First-principles data

MnSb2Te6Tl3 (C2/m); r2SCAN+rVV10; calculated band gap: 0.00 eV
AcBrO4Ru (C2/m); hybrid DFT (HSE06); calculated band gap: 2.01 eV
YBO2Te (Cmc21); hybrid DFT (HSE06); calculated band gap: 2.07 eV
Ca2H6Os (Fm-3m); DFT (r2SCAN); calculated band gap: 3.10 eV
C20H16FeN6O10 (P-1); hybrid DFT (HSE06); calculated band gap: 2.18 eV
NbO4Sc (C2/c); hybrid DFT (HSE06); calculated band gap: 4.92 eV; vs expt.: NbO4Sc (monoclinic wolframite-type, P2/c): band gap = 4.8 eV (powder, UV-vis diffuse reflectance)
Au2PaRb2Te4 (C2/m); hybrid DFT (HSE06); calculated band gap: 1.34 eV
NaCSO3Cl3·H2O (P2_1/c); hybrid DFT (HSE06); calculated band gap: 6.28 eV
F5FrPdRb2 (P4/mbm); hybrid DFT (HSE06); calculated band gap: 4.67 eV
CrTc2O8 (C2/m); hybrid DFT (HSE06); calculated band gap: 0.00 eV
Li6Hf2O7 (C2/c); hybrid DFT (HSE06); calculated band gap: 5.94 eV
Hg2Se4Si (I-4); hybrid DFT (HSE06); calculated band gap: 1.66 eV